{"compound": "rocksalt NbC", "method": "rSCAN", "volume [Å³/atom]": 11.4, "experiment": "volume = 11.16 Å³/atom (diffraction)"}
{"compound": "CuAlTe2", "system": "free-standing 2D crystal, uniaxial strain εyy = +1.5%, y in-plane and ⊥ shortest lattice vector", "method": "DFT-PBEsol", "mean electron mass [m_e]": 0.20}
{"compound": "SnSe", "system": "free-standing 2D crystal", "method": "WC", "remark": "doubtful", "mean electron mass [m_e]": 0.12}
{"compound": "CsCl-type HfOs", "system": "biaxially strained by +2% in the (111) plane, cell otherwise fixed", "method": "DFT-r2SCAN", "density of states within about 0.2 eV of the Fermi level [states/eV per atom]": 0.124}
{"compound": "HgBa2Ca2Zn3O8", "space_group": "P4/mmm", "method": "DFT (LDA)", "volume [Å³/atom]": 14.2}
{"compound": "TiBiFe2O6", "space_group": "R3", "method": "MACE-MPA-0 (machine-learned potential)", "remark": "not the ground state", "shear modulus (Hill average) [GPa]": 32.43, "Young's modulus (Hill average) [GPa]": 89.44, "elastic constant C11 [GPa]": 200.2, "elastic constant C12 [GPa]": 104.2, "elastic constant C13 [GPa]": 87.65, "elastic constant C33 [GPa]": 159.9}
{"compound": "Cu4InGa3O8", "space_group": "P-3m1", "system": "+1.5% biaxial strain in the (0001) plane", "method": "DFT-PBE", "energy relative to the unstrained cell [meV/atom]": 3.348, "mean in-plane stress, positive in tension [GPa]": 3.156}
{"compound": "SnWO5", "space_group": "I4mm", "system": "at 3 gigapascals", "method": "DFT-r2SCAN", "computed band gap [eV]": 2.53}